First-principles data

monoclinic MgTi5Ni6 in C2/m, neutral magnesium on the titanium site (site 3 of 3), 24 atoms per supercell; MN12-L; density of states within about 0.4 eV of the Fermi level 0.785 states/eV per atom
monoclinic ZrPtSSe3 in Pm, neutral platinum on the zirconium site, relative to the pure elements, supercell of 24 atoms; rVV10; formation energy 3.03 eV
(001) monoclinic NiAuSn4 surface in P2_1/c, 13.2 Å thick layer; hybrid DFT (HSE06) (remark: doubtful); density of states within about 0.2 eV of the Fermi level 0.452 states/eV per atom
tetragonal Ga2S2Te in I4_1md, arsenic at the sulfur position, sublattice concentration 1/12; vdW-DF-cx (remark: doubtful); net spin moment of the cell 0.270 μB; largest spin moment on one atom 0.091 μB
fully lithiated graphite (LiC6), (10-10)-oriented surface, 11.2 Å thick layer; DFT (r2SCAN); work function 5.66 eV
Rb2LiCoCl6 in P-3m1, (11-20) surface, 10.3 Å film; r²SCAN+rVV10; surface energy 0.32 J/m²
(010) orthorhombic BaMgF4 surface in Cmcm, 7.2 Å thick layer; hybrid DFT (HSE06); theoretical smallest direct gap 8.598 eV [measured: bulk BaMgF4 (Cmc21): optical gap = 9.5 eV (absorption onset from transmission and excitation spectra)]
tetragonal Sc4AgCu in P4/mmm, cadmium at the copper position, sublattice concentration 1/4; DFT (PBEsol) (remark: doubtful); net spin moment of the cell 6.712 μB
TiMo5PtAl in Pmm2; DFT (PBEsol); density of states within about 0.4 eV of the Fermi level 0.956 states/eV per atom; shear modulus (Hill average) 103.6 GPa; Young's modulus (Hill average) 272.0 GPa; Poisson's ratio (Hill average) 0.313; longitudinal speed of sound in a polycrystal 6.080 km/s; transverse speed of sound in a polycrystal 3.173 km/s
monoclinic Fe2Pd6Ag in C2/m; DFT (PBEsol) (remark: without LO-TO splitting); highest zone-center phonon frequency 232 cm⁻¹
(10-10) trigonal Sr2CaAg3 surface in P-3m1, 9.3 Å thick layer; SOGGA; density of states within about 0.2 eV of the Fermi level 0.708 states/eV per atom
AgAlSeS in I212121; PET-OMat-S (machine-learned potential) (remark: doubtful: the cell and its end members may not have kept one structure); energy of mixing from AgAlS2 and AgAlSe2 in the I-42d structure 5.194 meV/atom
LaIrH6 in R-3m, Ce substituting for La, 1 in 4; PBEsol+SOC; largest orbital moment on one atom, in size 0.639 μB
monoclinic MgVO2 in C2/m, neutral lithium interstitial defect, 32 atoms per supercell; optPBE-vdW (remark: doubtful); net spin moment of the cell 0.270 μB; largest spin moment on one atom 2.209 μB
SnPt2S2Se4 in P3m1, neutral S-on-Pt antisite (next to 6 Se), 36-atom cell, from the pure elements; r²SCAN+D3(BJ); formation energy 2.31 eV
rhombohedral KNbO3 in R3m, Ni substituting for Nb, 25% Ni; hybrid DFT (HSE06) (remark: doubtful); net spin moment of the cell 0.500 μB; largest spin moment on one atom 0.049 μB
YSi2, (110) slab, ~8 Å thick; DFT (PBEsol); lattice constant a 5.538 Å; lattice constant b 7.826 Å; mean distance to the nearest neighbour 2.551 Å; height between the outermost atoms 7.000 Å
monoclinic HfPtSe3Te in Cm, 2D slab, 1L; DFT (LDA); theoretical band gap 0.00 eV
cubic VIr3 in Pm-3m, iron at the iridium position, dopant: Fe, 16.7%; WC; density of states within about 0.4 eV of the Fermi level 0.789 states/eV per atom; spin polarisation near the Fermi level -24.08 %; net spin moment of the cell 1.247 μB; largest spin moment on one atom 1.813 μB
Ti4CoSn in P4/mcc, (101) surface, 4.0 Å film; hybrid DFT (HSE06); density of states within about 0.2 eV of the Fermi level 0.516 states/eV per atom
KSrRhH6 in F-43m, neutral H vacancy, 36-atom cell, from the pure elements; DFT (r2SCAN); formation energy 1.42 eV
tetragonal Zr2Ag3 in I4/mmm; DFT (r2SCAN); density of states within about 0.2 eV of the Fermi level 0.438 states/eV per atom
(110) cubic TiMnPtAl surface in F-43m, 8.5 Å thick layer; hybrid DFT (HSE06); electron affinity 4.30 eV
rhombohedral TiSe2 in R-3m, 2D slab, 1L; LDA (VWN); density of states within about 0.2 eV of the Fermi level 0.330 states/eV per atom